Computed values

- Sr2CaRuO6 (space group I4/m): HSE06 (remark: doubtful) calculated energy band gap 0.7 eV
- Heusler Co2FeSi, under uniaxial strain of -3.6% in the [001] direction: r²SCAN net magnetic moment μ 1.5 μB per atom; vs measured: unstrained Co2FeSi (full Heusler L21, Fm-3m): saturation moment per atom = 1.488 μB
- HfFeGa5 (space group P4/mmm): PBEsol electronic density of states near the Fermi level (within about 0.2 eV) 0.379 states/eV per atom, Voigt–Reuss–Hill shear modulus 62.41 GPa, E_Hill 160.2 GPa, C11 216.6 GPa, C12 53.11 GPa, C13 90.75 GPa
- Cu2ZnBr4 (space group P-42m): PBEsol (remark: doubtful) ⟨ε_∞⟩ 4.936, directionally averaged long-wavelength refractive index 2.222
- TiMo2TaSi4 (space group Pmm2), under uniaxial strain of -3% in the [010] direction: PBEsol volume per atom 15 Å^3/atom
- Ir5Co (space group P4/mmm): PBEsol net magnetic moment μ 0.2 μB per atom
- Cs2Na2OAt2 (space group I4/mmm): r²SCAN+D3(BJ) volume per atom 36 Å^3/atom
- Ga2Al3O8 (space group C2/m), (010) in-plane biaxial strain of -2%: SevenNet-0 (machine-learned potential) volume per atom 10 Å^3/atom
- TiAuCl6 (space group P-1): HSE06+D3(BJ) E_f -1.1 eV atom⁻¹
- La2InAl (space group P4/mmm): r²SCAN electronic density of states near the Fermi level (within about 0.2 eV) 0.437 states/eV per atom, Fermi velocity averaged over the Fermi surface 3.969 10⁵ m/s
- Co4GaAlSn2 (space group Pmmm): HSE06 (remark: doubtful) lowest optical phonon frequency at Γ (imaginary shown as negative) 88.17 cm⁻¹
- Ta6As5P (space group P-62m): MS0 electronic density of states near the Fermi level (within about 0.4 eV) 0.172 states/eV per atom